1. NiPS3 (C2/m): LAK spin moment of Ni 1.52 μB; vs experimental value: ordered moment = 1.05 μB (monoclinic layered honeycomb, for Ni, quoted from earlier experiment)
2. rock-salt nickel oxide: B3LYP spin moment of Ni 1.64 μB; vs experimental value: ordered moment = 1.93 μB (for Ni)
3. 1T-nickel ditelluride: optB88-vdW spin moment of Ni 0.00 μB
4. Ni2Mo3O8 (P63mc): revTPSS spin moment of Ni 1.57 μB; vs experimental value: ordered moment = 1.1 μB (hexagonal, polar honeycomb M2Mo3O8 type, single crystal, for Ni, 2 K, single-crystal neutron diffraction)
5. hexagonal dinickel phosphide: PBE spin moment of Ni 0.00 μB
6. trinickel phosphide (Ni3P) (#82): LDA spin moment of Ni 0.00 μB
7. Ni2MnIn (Fm-3m): optB86b-vdW spin moment of Ni 0.33 μB, spin moment of Mn 3.47 μB; vs experimental value: ordered moment = 0.2 μB (for Ni, 50 K, neutron powder diffraction), ordered moment = 3.7 μB (for Mn, 15 K, XMCD)
8. NiSO4·H2O (C2/c): MS2 spin moment of Ni 1.68 μB
9. infinite-layer LaNiO2: revPBE spin moment of Ni 0.72 μB
10. polydymite (trinickel tetrasulfide): LAK spin moment of Ni 1.33 μB
11. nickel orthosilicate spinel: r²SCAN+D4 spin moment of Ni 1.65 μB; vs experimental value: Ni2SiO4 (Pnma): ordered moment = 2.08 μB (for Ni, the larger of two sites' moments, at 2 K, by neutron diffraction, on a powder)
12. NiCO3 (R-3c): r²SCAN0 spin moment of Ni 1.77 μB; vs experimental value: ordered moment = 1.9 μB (for Ni, at 4.5 K, by neutron diffraction, on a powder)
13. C16 Zr2Ni (#140): PBE0 spin moment of Ni 0.00 μB
14. CaCu5-type LaNi5 (P6/mmm): r²SCAN+D3 spin moment of Ni 0.48 μB
15. fcc nickel: vdW-DF3-opt2 spin moment of Ni 0.68 μB; vs experimental value: ordered moment = 0.6 μB (fcc, for Ni, 0 K, neutron diffraction)
16. pyrite-type nickel diselenide (#205): revPBE+D3 (remark: D3 may have made this false) spin moment of Ni 0.00 μB